Computed values

1. CaCu₃Si₃GeO₁₂ [R3̄]: DFT (r2SCAN) aggregate compressional wave velocity V_P 9.412 km/s, transverse elastic wave velocity in the polycrystal 5.555 km/s, Debye temperature from elastic wave velocities 894.1 K
2. SmN [Fm3̄m]: HISS (remark: doubtful: the run may have ended in a false, metastable or unconverged electronic or spin state) max. atomic spin moment m_s 5.234 Bohr magnetons; vs experiment: ordered moment 0.035 μB (for Sm)
3. Ga₄AlP₂As₃ [P1], neutral V_Ga defect (site 3 of 4), supercell of 30 atoms: mBEEF (remark: doubtful: the moment doesn't fit the electron count, so bands are partly filled on this k-mesh) calculated largest energy gap near the Fermi level 1.169 eV, calculated energy gap between occupied and unoccupied states 0.000 eV
4. Al₂Ga₂PSb₃ [Amm2]: MACE-MPA-0 (machine-learned potential) compression modulus 54 GPa
5. In2Te5(I) [Cc]: DFT (LDA) calculated largest energy gap near the Fermi level 0.761 eV, calculated energy gap between occupied and unoccupied states 0.761 eV
6. HfSe₃, I_Se defect (3-fold site) in a sheet, substituted fraction x = 1/48: DFT (LDA) workfunction 5.5 eV
7. Pb₃SnSe₄, (110) surface slab, approx. thickness: 12 Å, orientation: {100} (parent cubic basis), substitution: Cd for outermost Sn: hybrid DFT (HSE06) CBM depth below vacuum 3.4 eV
8. Ca₃Zn₈In₃ [C2/m], Cd_In defect (8-fold site), substituted fraction x = 1/6: optB86b-vdW DOS within ~0.4 eV of E_F 0.398 states/eV per atom
9. SrTiF₅ [C2/c], Zr_Ti defect, substituted fraction x = 1/4: hybrid DFT (HSE06) (remark: doubtful: the run may have ended in a false, metastable or unconverged electronic or spin state) calculated energy gap between occupied and unoccupied states 0.046 eV
10. PtPd3Te2Se6 [P1]: r²SCAN+D3(BJ) DOS within ~0.4 eV of E_F 0.382 states/eV per atom, alloy formation enthalpy from the C2/m parent compounds PtPd₃Te₈ and PtPd₃Se₈ 1.641 meV atom⁻¹
11. ZrTi₂N₄ [Cmcm]: SCAN+rVV10 DOS within ~0.4 eV of E_F 0.074 states/eV per atom
12. FePt₄PdP [P4/mmm], neutral V_Pd defect, relative to the pure elements, supercell of 28 atoms: GAM (remark: not the ground state; doubtful: it includes the strain energy of another functional's geometry) formation enthalpy 2.2 eV
13. K₅RbAu₂Br₄ [C2]: hybrid DFT (HSE06) E_form -1.3 eV per atom
14. Y₃AuAl₃Si₂ [P31m], neutral V_Al defect, supercell of 54 atoms: hybrid DFT (HSE06) DOS within ~0.4 eV of E_F 0.350 states/eV per atom
15. Au₄Ag₅In [C2/m]: r²SCAN+D3(BJ)-ATM volume per atom 18 A^3/atom
16. YInI6 [C2]: DFT (LDA) (remark: doubtful: it includes the strain energy of another functional's geometry) E_form -1.4 eV per atom